1. tetragonal O6 Pb1 Sr1 Ti2 [P4mm, #99]: DFT-PBEsol volume 12.0 Å³ per atom
2. hexagonal In1 N4 Sc3 [P6̄m2, #187]: RPBE (remark: doubtful: it includes the strain energy of another functional's geometry) energy of formation -1.12 eV per atom
3. 1T-HfS2 [P-3m1], +1% uniaxial strain along [1-100]: PBE+D3(BJ) (remark: without LO-TO splitting) top optical phonon 331 cm⁻¹ [observed: unstrained HfS2 (P-3m1): highest zone-centre phonon = 338 cm⁻¹ (Raman at room temperature)]
4. hexagonal Si1 Sn1 [P6₃mc, #186]: DFT-HSE06 theoretical smallest direct gap 0.780 eV
5. rhombohedral C5 Si3 Zr2 [R3m, #160]: PET-MAD-S 1.6 (machine-learned potential) elastic constant C44 24.61 GPa, Poisson's ratio (Hill average) 0.330
6. rhombohedral Sb2 Te3 [R3̄m, #166], under biaxial strain of +1% in the (0001) plane: optB88-vdW lowest optical phonon at the zone centre (negative if imaginary) 34.16 cm⁻¹
7. rhombohedral Ge1 Hf1 Mg2 O6 [R3, #146]: DFT-PBE volume 10.8 Å³ per atom
8. orthorhombic C1 O8 Si3 [Fmm2, #42]: DFT-r2SCAN mean electron mass 0.63 electron masses
9. zinc-blende AlN, under biaxial strain of -2% in the (111) plane: WC theoretical band gap 3.10 eV [observed: unstrained AlN (zinc blende, F-43m): band gap = 5.34 eV (indirect)]
10. Mo1 Se4 W1, sheet, biaxial strain ε∥ = +2%: DFT-PBEsol theoretical smallest direct gap 1.295 eV
11. hexagonal Co1 P1 Zr1 [P6̄2m, #189]: DFT-PBE density of states within about 0.2 eV of the Fermi level 0.636 states/eV per atom
12. MnCoPd3Ni3 [P-4m2]: DFT-PBE lattice constant a 3.728 Å, lattice constant c 7.526 Å, density 9.669 g/cm³, mean distance to the nearest neighbour 2.574 Å
13. tetragonal O6 Ru1 Sr2 Zr1 [P4/mmm, #123]: DFT-r2SCAN (remark: not the ground state) energy of formation -2.82 eV per atom
14. hexagonal Pd1 Si1 [P6₃/mmc, #194]: PET-OMAD-S (machine-learned potential) bulk modulus 158 GPa
15. Sc2Ge2Te5 [P-3m1], P-3m1 order with 0% unlike pairs: rev-vdW-DF2 volume 27.6 Å³ per atom
16. Sb2 Se1 Te2, sheet, biaxial strain ε∥ = +0.8%: DFT-PBE theoretical band gap 0.80 eV